Crystal	Symmetry	System	Functional	Remark	Result	experiment
Ga₄N₂PAs	P3m1, No. 156	uniaxially strained by +2.25% along [0001]	PW91	-	density of states within about 0.2 eV of the Fermi level 0.088 states/eV per atom	-
NbTi₂CN₂	Immm, No. 71	-	r2SCAN+rVV10	-	density of states within about 0.2 eV of the Fermi level 0.351 states/eV per atom	-
CdSiSeTe₂	-	two-dimensional structure, uniaxial ΔL/L0 = -1% along the in-plane direction orthogonal to a shortest lattice vector	PBEsol	doubtful	density of states within about 0.2 eV of the Fermi level 0.358 states/eV per atom	-
ZrLiPb2	P4/nmm	-	vdW-DF-cx	-	density of states within about 0.2 eV of the Fermi level 0.566 states/eV per atom	-
Cd₂CuMn	P4/mmm, No. 123	+1.2% equibiaxial strain in (001)	LDA	-	density of states within about 0.2 eV of the Fermi level 0.580 states/eV per atom; spin polarisation near the Fermi level -50.92 %; largest spin moment on one atom 4.015 μB	-
AlBSb₂	R3m, No. 160	-	LDA (VWN)	doubtful	density of states within about 0.2 eV of the Fermi level 0.051 states/eV per atom	-
ZrHf₂BC₂	P3m1, No. 156	+2% axial strain along [0001] at fixed cross-section	PBEsol	-	density of states within about 0.2 eV of the Fermi level 0.234 states/eV per atom	-
NbGe	F-43m, No. 216	-	rev-vdW-DF2	-	density of states within about 0.2 eV of the Fermi level 1.144 states/eV per atom; mean Fermi velocity 2.977 10⁵ m/s	-
Hf3Ta2	P3m1	-	PBE	-	density of states within about 0.2 eV of the Fermi level 1.327 states/eV per atom	-
IrNb₃	Pm-3n, No. 223	-	LDA	-	density of states within about 0.2 eV of the Fermi level 0.704 states/eV per atom	-
zirconium diselenide	-	two-dimensional structure, keeping the TiSe₂ lattice	PBEsol	-	density of states within about 0.2 eV of the Fermi level 0.288 states/eV per atom	-
HgPd₃	Pm-3m, No. 221	-	PBE	-	density of states within about 0.2 eV of the Fermi level 1.055 states/eV per atom; mean Fermi velocity 3.299 10⁵ m/s; shear modulus (Hill average) 33.33 GPa; Young's modulus (Hill average) 92.72 GPa; elastic constant C11 163.6 GPa; elastic constant C12 131.2 GPa	-
ZrTiTe₄	P2/m, No. 10	-	rev-vdW-DF2	doubtful	density of states within about 0.2 eV of the Fermi level 0.380 states/eV per atom	-
Tl	P63/mmc	-	PBEsol	-	density of states within about 0.2 eV of the Fermi level 0.413 states/eV per atom; mean Fermi velocity 11.53 10⁵ m/s	-
MoWNb₂	Pmm2, No. 25	+2% equibiaxial strain in (001)	PBE	-	density of states within about 0.2 eV of the Fermi level 0.661 states/eV per atom; energy relative to the unstrained cell 12.30 meV/atom; mean in-plane stress, positive in tension 5.795 GPa	-
Ni₄CoFe₅	P2/m, No. 10	-	PBE	-	density of states within about 0.2 eV of the Fermi level 0.726 states/eV per atom; spin polarisation near the Fermi level -45.99 %; largest spin moment on one atom 2.631 μB	-
TaWS4	P-6m2	-	SCAN	-	density of states within about 0.2 eV of the Fermi level 0.377 states/eV per atom	-
PtCoFe₆	P4/mmm, No. 123	-	r2SCAN	-	density of states within about 0.2 eV of the Fermi level 0.410 states/eV per atom; spin polarisation near the Fermi level -36.99 %; largest spin moment on one atom 2.940 μB	-
nickel	-	-	WC	-	density of states within about 0.2 eV of the Fermi level 1.657 states/eV per atom; mean Fermi velocity 2.824 10⁵ m/s; spin polarisation near the Fermi level -79.32 %; largest spin moment on one atom 0.658 μB	ordered moment 0.62 μB (for Ni, neutron scattering)
VTaTe₈	P422, No. 89	-	SCAN	-	density of states within about 0.2 eV of the Fermi level 0.222 states/eV per atom; spin polarisation near the Fermi level -22.00 %; largest spin moment on one atom 1.520 μB	-
Zn₂La	P6/mmm, No. 191	-	PBEsol	-	density of states within about 0.2 eV of the Fermi level 0.825 states/eV per atom; mean Fermi velocity 4.042 10⁵ m/s	-
MoNbN₂	P-3m1, No. 164	-	PBE	-	density of states within about 0.2 eV of the Fermi level 0.405 states/eV per atom; mean Fermi velocity 5.840 10⁵ m/s	-
ZrSnTe4	P-4m2	-	PBE	-	density of states within about 0.2 eV of the Fermi level 0.564 states/eV per atom	-
TaScH₂	Pmmm, No. 47	(001) in-plane biaxial strain of +1.5%, no out-of-plane cell relaxation	PBE	-	density of states within about 0.2 eV of the Fermi level 0.384 states/eV per atom; mean Fermi velocity 3.472 10⁵ m/s	-